At the LDA level, YNaAsBr (R3m) shows an atomic volume of 25.3 Å3/atom. At the RPBE level, CdCoF4 (Cmmm) shows an atomic volume of 14.7 Å3/atom. According to PBE, WCaO4 (I41/amd) has an atomic volume of 15.6 Å3/atom. In the lab, WCaO4 (I41/a) shows a volume of 13.04 Å³/atom (298 K, diffraction). According to MACE-MPA-0 (machine-learned potential), Ga2AlB3N3P3 (P31m) has an atomic volume of 12.1 Å3/atom. At the PET-OMat-S (machine-learned potential) level, InSc2N3 (P21/m) shows an atomic volume of 12.0 Å3/atom. According to PET-OMAD-S (machine-learned potential), ZrSnS4 (Imma) has an atomic volume of 22.9 Å3/atom. At the WC level, ordered Mg0.5Hg0.5Se (P3m1) shows an atomic volume of 28.3 Å3/atom. At the PBEsol level, BiCa12P2Sb3O3 (Fmm2) shows an atomic volume of 23.8 Å3/atom. According to MACE-MPA-0+D3(BJ) (machine-learned potential), In4Se3S (Pm) has an atomic volume of 29.4 Å3/atom. At the r2SCAN level, Ge2Si (C2/m) shows an atomic volume of 21.8 Å3/atom. According to PBEsol, HgMnSSe (P3m1) has an atomic volume of 24.9 Å3/atom. According to PET-OMat-S (machine-learned potential), ordered HgS0.6Te0.4 (R3m) has an atomic volume of 30.9 Å3/atom. According to PBE, D03-ordered CoFe3 has an atomic volume of 11.6 Å3/atom. According to MACE-MPA-0 (machine-learned potential), wurtzite GaSb (P63mc) has an atomic volume of 29.7 Å3/atom. At the PBEsol level, Au shows an atomic volume of 17.0 Å3/atom. As measured, it has a volume of 16.88 Å³/atom (293 K, diffraction). According to MACE-MPA-0+D3(BJ) (machine-learned potential), Al2O3 (R3m) has an atomic volume of 9.1 Å3/atom. When Al2O3 (R-3c) is measured, the volume is 8.47 Å³/atom (300 K, diffraction). At the SevenNet-0 (machine-learned potential) level, VNbTaHfC4 (R3m) shows an atomic volume of 11.1 Å3/atom. At the PBE+D3(BJ) level, SnCuO2 (P4mm) shows an atomic volume of 15.1 Å3/atom. At the r2SCAN level, C11b NbSi2 shows an atomic volume of 14.7 Å3/atom. Experimentally, NbSi2 (P6222) has a volume of 14.60 Å³/atom (diffraction). According to PET-OMAD-S+D3(BJ) (machine-learned potential), WMoS2Se2 (Pm) has an atomic volume of 17.7 Å3/atom. According to PBE, MnP-type PtGe has an atomic volume of 16.9 Å3/atom. As measured, it has a volume of 16.08 Å³/atom (diffraction). According to GFN1-xTB (tight binding), HfGeSi4N8 (P1) has an atomic volume of 11.3 Å3/atom. According to PET-OMAD-S+D3(BJ) (machine-learned potential), HfZrSe4 (P21/m) has an atomic volume of 22.6 Å3/atom. According to SevenNet-0 (machine-learned potential), Zn2MgTe3 (P3m1) has an atomic volume of 31.1 Å3/atom.